DFT results

| crystal | space group | case | experiment | theory | remark | atomic volume [Å^3/atom] |
|---|---|---|---|---|---|---|
| KCdCO3H | No. 187 | - | - | DFT (LDA) | - | 12.7 |
| CuCd2GaTe4 | No. 31 | - | - | DFT-PBEsol | - | 30.3 |
| KPdF6 | No. 166 | -1.2% uniaxial strain along [1-100] | - | MACE-MPA-0 (machine-learned potential) | - | 17.6 |
| Pb2FeTaO6 | P4/mmm | -1.2% biaxial strain in the (110) plane | - | DFT (r2SCAN) | not the ground state | 12.7 |
| ordered Zr0.25Hf0.75Si0.75Ge0.25 | No. 6 | - | - | SG4 | - | 17.0 |
| ordered Hf2.5Ti0.5Rh4In | No. 10 | -1.2% biaxial strain in the (100) plane | - | DFT (r2SCAN) | - | 16.6 |
| C4Cl4S3 | No. 2 | - | volume 21.18 Å³/atom (180 K, diffraction) | HSE06+D3(BJ) | - | 20.8 |
| NiCoSi4 | R-3m | - | - | DFT-PBEsol | - | 12.7 |
| Sr3HfTiO7 | No. 107 | - | - | DFT-PBEsol | - | 13.7 |
| BaMnO2 | P3121 | - | - | DFT-PBEsol | - | 16.6 |
| Sr2ZrSnO6 | No. 225 | - | - | r2SCAN+rVV10 | - | 13.7 |
| PrMo2Si2C | No. 123 | -0.75% biaxial strain in the (001) plane | unstrained PrMo2Si2C (P4/mmm): volume 16.01 Å³/atom (295 K, diffraction) | vdW-DF3-opt1 | - | 15.9 |
| Co6BSn2 | No. 189 | - | - | DFT-PBEsol | - | 12.1 |
| CaCdZnSi2 | No. 119 | - | - | DFT-PBEsol | - | 19.3 |
| Zr3TiO8 | P-43m | at 2.5 GPa | - | DFT-PBEsol | - | 10.7 |
| BaLa2SnO6 | No. 123 | - | - | DFT-PBEsol | - | 18.1 |
| CdScPdNi | No. 215 | - | - | PET-OMat-S (machine-learned potential) | - | 16.8 |
| Ca2UP2O10 | No. 12 | - | - | hybrid DFT (HSE06) | - | 13.1 |
| SrPtI6 | R-3m | - | - | r2SCAN+D3(BJ) | - | 43.1 |
| TaW7 | P4/mmm | - | - | EAM (force field) | - | 16.1 |
| In4AlN3As2 | No. 8 | +1% uniaxial strain along [010] | - | DFT-PBEsol | - | 18.4 |
| AgCd2AlS4 | No. 121 | - | - | hybrid DFT (HSE06) | - | 23.4 |
| C22H10Cl4N2 | P-1 | at 1.5 GPa | C22H10Cl4N2 (P-1) at ambient pressure: volume 12.57 Å³/atom (174 K, diffraction) | HSE06+D3 | - | 11.3 |
| Co2NiGa3 | No. 123 | - | - | DFT (r2SCAN) | - | 11.7 |
| VSi2C3 | No. 8 | - | - | DFT (r2SCAN) | - | 10.8 |
| Pb2SnZnSe4 | No. 6 | - | - | DFT (r2SCAN) | - | 31.4 |
| SrCaMg2Zn2Ge4 | C222 | +2% uniaxial strain along [001] | - | DFT-PBEsol | - | 20.9 |
| TiZrSnS6 | No. 146 | - | - | BEEF-vdW | - | 24.0 |
| Be3CdZn3S7 | R3m | - | - | PET-OMAD-S (machine-learned potential) | - | 17.7 |
| CSn4 | No. 141 | - | - | hybrid DFT (HSE06) | - | 26.4 |
| ordered Cs1.5Rb0.25K0.25AuP | No. 8 | - | - | DFT-PBEsol | - | 32.3 |
| Hf3Rh | No. 63 | - | - | r2SCAN+SOC | - | 19.8 |